When V$_3$Mo$_5$ (P4/mmm, no. 123) is calculated with DFT-LDA (remark: doubtful: it includes the strain energy of another functional's geometry), the E$_f$ is -0.11 eV per atom. We ran r2SCAN+rVV10 on a two-dimensional crystal of magnesium tungstate (C2/c, no. 15) (number of layers: 1) (remark: doubtful: it includes the strain energy of another functional's geometry) and found that its E$_f$ is -2.56 eV per atom. When MnFe$_8$ (I4/mmm, no. 139) is calculated with SOGGA (remark: doubtful: it includes the strain energy of another functional's geometry), the E$_f$ is 0.03 eV per atom. We ran DFT (PBEsol) on CsAgRuBr5Cl (P1) and found that its E$_f$ is -0.76 eV per atom. We ran HSE06 hybrid DFT on Ba2Cu2Cr2Te5S (Pm) (remark: doubtful: it includes the strain energy of another functional's geometry) and found that its E$_f$ is -0.98 eV per atom. When germanium diselenide (P3$_1$21, no. 152) is calculated with AM05 (remark: doubtful: it includes the strain energy of another functional's geometry), the E$_f$ is -0.16 eV per atom. Experimentally, GeSe2 (P21/c) has a formation enthalpy of -102 kJ/mol (by combustion calorimetry in fluorine). When TaSn$_3$S$_6$Se$_2$ (Pm, no. 6) is calculated with r2SCAN meta-GGA (remark: doubtful: it includes the strain energy of another functional's geometry), the E$_f$ is -0.62 eV per atom. When Mg$_5$IrPd$_4$ (P4/mmm, no. 123) is calculated with HSE06 hybrid DFT (remark: doubtful: it includes the strain energy of another functional's geometry), the E$_f$ is -0.79 eV per atom. When BaPtGa$_2$ (R-3m, no. 166) is calculated with r2SCAN-L (remark: doubtful: it includes the strain energy of another functional's geometry), the E$_f$ is -0.71 eV per atom. We ran DFT (PBEsol) on Hf2CBi (P63/mmc) and found that its E$_f$ is -0.67 eV per atom. We ran DFT-LDA on KInCl$_3$ (R-3, no. 148) (remark: doubtful: it includes the strain energy of another functional's geometry) and found that its E$_f$ is -1.56 eV per atom. We ran BEEF-vdW on InSn$_3$Se$_4$ (P4/mmm, no. 123) (remark: doubtful: it includes the strain energy of another functional's geometry) and found that its E$_f$ is -0.43 eV per atom. When RuCo4In2Ga (I4mm) is calculated with DFT (PBEsol), the E$_f$ is 0.09 eV per atom. When tricalcium tungstate (R-3, no. 148) is calculated with r2SCAN meta-GGA, the E$_f$ is -3.09 eV per atom. In the lab, Ca3WO6 (P21/c) shows a formation enthalpy of -2933 kJ/mol (298 K). We ran PET-MAD-S 1.6 (machine-learned potential) on B$_2$NP (R3m, no. 160) and found that its E$_f$ is -0.41 eV per atom. We ran r2SCAN+SOC on ZrTi$_5$NbBi (Amm2, no. 38) and found that its E$_f$ is -0.03 eV per atom. We ran optPBE-vdW on plutonium triiodide (Cmcm, no. 63) (remark: doubtful: it includes the strain energy of another functional's geometry) and found that its E$_f$ is -1.54 eV per atom. Experimentally, it has a formation enthalpy of -579.9 kJ/mol. We ran r2SCAN+SOC on GeSi3C (R-3m) (remark: doubtful: it includes the strain energy of another functional's geometry) and found that its E$_f$ is 0.39 eV per atom. We ran r2SCAN meta-GGA on CaAg$_3$Ga$_3$ (P2$_1$/m, no. 11) (remark: doubtful: it includes the strain energy of another functional's geometry) and found that its E$_f$ is -0.22 eV per atom. We ran r2SCAN meta-GGA on Mn5Fe (P-6m2) (remark: doubtful: it includes the strain energy of another functional's geometry) and found that its E$_f$ is 0.55 eV per atom. We ran DFT (PBEsol) on Ti$_2$AgAl$_3$ (Cmmm, no. 65) and found that its E$_f$ is -0.36 eV per atom. When KBiSSe (Cm, no. 8) is calculated with PET-MAD-S 1.6 (machine-learned potential), the E$_f$ is -0.94 eV per atom. We ran HSE06 hybrid DFT on ZrRhAu (I4mm) (remark: doubtful: it includes the strain energy of another functional's geometry) and found that its E$_f$ is -0.80 eV per atom. We ran r2SCAN meta-GGA on Ti$_3$Ir$_2$PdZnIn$_2$ (Amm2, no. 38) and found that its E$_f$ is -0.62 eV per atom.